Computed values

formula  symmetry  case  theory  remark  WF [eV]  experimental value
ZrNCl  -  C substituting for N in a sheet, 1 in 8  PBEsol  doubtful  6.67  -
MgZn3O4  -  (100) film, about 11 Å thick, with Cu for the outermost Zn  PBEsol  -  4.95  -
Ca2BiS  R-3m  (11-20) surface, 4.0 Å film  r2SCAN+SOC  doubtful  3.21  -
hexagonal Ga1 La1 Ni1  P6₃/mmc, hexagonal  (112̄0) face, 6.4 Å film  HSEsol  -  3.40  -
monoclinic Ag1 Bi1 Sn2  P2₁/m, monoclinic  (010) face, 13.0 Å film  PBEsol  -  4.27  -
Mg2 Sc1 Y3  -  thin (101)-oriented layer, about 14 Å thick ({301} on the underlying tetragonal axes), with In for the outermost Mg  PBEsol  -  3.50  -
Mg2 Pd4 Sn3  -  thin (001)-oriented layer, about 9 Å thick ({0001} on the underlying hexagonal axes), with Pb for the outermost Sn  HSE06  -  4.38  -
orthorhombic P1 Pd2  Cmc2₁, orthorhombic  (010) face, 8.3 Å film  HSE06  -  5.23  -
rhombohedral Ni2 Ti2 Zn3  R3̄m, rhombohedral  (101̄1) face, 10.7 Å film  r2SCAN+rVV10  -  3.41  -
orthorhombic Ge4 Ir1  Ccce, orthorhombic  (001) face, 11.4 Å film  r2SCAN  -  4.50  -
cubic Cu1 Mg1 Rh1 Sn1  F4̄3m, cubic  (110) face, 4.4 Å film  vdW-DF-cx  -  3.42  -
9R Li  R-3m  (0001) surface, 14.9 Å film  vdW-DF  -  2.61  Li (Im-3m): work function = 2.9 eV